First-principles data

Compound  Space group  Case  Method  Remark  Result  measured
orthorhombic F7KTi2  #65  -  PBEsol+DMFT  -  largest lasting moment of a d shell in the paramagnet 0.979 μB; largest instantaneous moment of a d shell 1.206 μB  -
tetragonal CaNO2Ta  #99  -  r²SCAN  -  calculated smallest direct gap 2.702 eV  CaNO2Ta (orthorhombic perovskite, Pnma): band gap 2.4 eV (powder, diffuse reflectance)
C51H33Cl3O4S4  P1  at 2 GPa  RS-DDH  -  calculated smallest direct gap 4.421 eV  -
monoclinic NbS6Sn2  #12  +3% [001] uniaxial strain, lateral dimensions fixed  r2SCAN+D3(BJ)  -  mean distance to the nearest neighbour 2.514 Å; shortest distance from Nb to its first shell of neighbours 2.482 Å; longest distance from Nb to its first shell of neighbours 2.502 Å  -
cubic CoIn  #221  -  r²SCAN  -  magnetic moment 0.39 μB per atom  -
orthorhombic dimanganese nitride  #58  biaxially strained by +2% in the (001) plane  r²SCAN  -  lattice constant a 4.468 Å; lattice constant b 5.022 Å; lattice constant c 2.763 Å; density 6.636 g/cm³; mean distance to the nearest neighbour 1.960 Å; shortest distance from N to its first shell of neighbours 1.960 Å  unstrained Mn2N (phase not stated): density 6.572 g/cm³ (X-ray density)
orthorhombic Cd3HgSe2Te2  #38  -  HSE  -  onset of strong absorption (10 per μm) 2.506 eV; reflectance at 589 nm 22.76 %; refractive index at 589 nm 2.793; extinction coefficient at 589 nm 0.277; refractive index at 193 nm 1.720; extinction coefficient at 193 nm 1.747  -
tetragonal AuMgRbTe2  #119  at the lattice parameters of RbMgAgTe2  HSE  -  calculated smallest direct gap 1.649 eV  -
Na2Hg2CaBi2  R-3m  +2% biaxial strain in the (0001) plane, other dimensions held  HSE  -  density of states within about 0.2 eV of the Fermi level 0.291 states/eV per atom; energy relative to the unstrained cell 5.778 meV/atom; mean in-plane stress, positive in tension 1.451 GPa  -
rhombohedral CrO6ScTi2  #146  -  r²SCAN  doubtful  density 4.519 g/cm³; mean distance to the nearest neighbour 1.999 Å; lattice constant a 5.146 Å; lattice constant c 13.87 Å; mean distance from the Cr site to its 6 nearest neighbours 2.021 Å  -
tetragonal GeMnTe4Tl2  #121  -  r²SCAN  -  bulk modulus 24 GPa  -
triclinic C18H12AgS12  #2  -  rVV10  -  lowest optical phonon at the zone centre (negative if imaginary) 42.81 cm⁻¹  -
orthorhombic Co2Pd2Pt3  #44  -  PBEsol+DMFT  -  largest lasting moment of a d shell in the paramagnet 1.691 μB; largest instantaneous moment of a d shell 1.938 μB; mass enhancement of the quasiparticles 3.378  -
hexagonal GaVZn  #194  at 1.5 GPa  PBEsol+D3(BJ)-ATM  -  density of states within about 0.2 eV of the Fermi level 0.607 states/eV per atom; spin polarisation near the Fermi level 42.12 %; largest spin moment on one atom 0.913 μB; magnetocrystalline anisotropy (positive for an easy axis) -0.065 meV/atom; magnetocrystalline anisotropy per volume (positive for an easy axis) -0.792 MJ/m³; orbital moment of the most magnetic element -0.014 μB  -
trigonal CSiSn6  #156  -  rSCAN  -  density of states within about 0.2 eV of the Fermi level 0.237 states/eV per atom  -
orthorhombic Al6CaPd2Sr  #38  -  GGA-PBEsol  -  density of states within about 0.2 eV of the Fermi level 0.429 states/eV per atom  -
Hf4CoCu3  Pmm2  -  r²SCAN  -  volume 16.5 Å³ per atom  -
tetragonal Ag4In3  #139  -  MACE-MPA-0 (machine-learned potential)  -  volume 20.7 Å³ per atom  -
rhombohedral Ru4Ti3Zn  #166  -  r²SCAN  -  lowest optical phonon at the zone centre (negative if imaginary) 139.5 cm⁻¹  -
monoclinic AsPbSc4Te2  #10  -  GGA-PBEsol  -  density of states within about 0.2 eV of the Fermi level 0.408 states/eV per atom; shear modulus (Hill average) 40.34 GPa; Young's modulus (Hill average) 101.9 GPa; Poisson's ratio (Hill average) 0.264; longitudinal speed of sound in a polycrystal 4.464 km/s; transverse speed of sound in a polycrystal 2.530 km/s  -
orthorhombic Pb3S2Se2Sn  #25  [100] axis strained uniaxially by +0.5%  GGA-PBEsol  -  energy relative to the unstrained cell 0.124 meV/atom; uniaxial stress, positive in tension 0.309 GPa  -
monoclinic NiPtTe10  #12  biaxially strained by +1% in the (001) plane  SevenNet-l3i5 (machine-learned potential)  -  energy relative to the unstrained cell 0.774 meV/atom; mean in-plane stress, positive in tension 0.428 GPa  -
orthorhombic Co2Ga5Sr  #71  -  GGA-PBEsol  -  formation energy -0.37 eV per atom  -
layered perovskite strontium pyroniobate  #36  [100] axis strained uniaxially by -1%  r²SCAN  -  longest distance from Sr to its first shell of neighbours 3.063 Å; mean transverse strain 0.414 %  -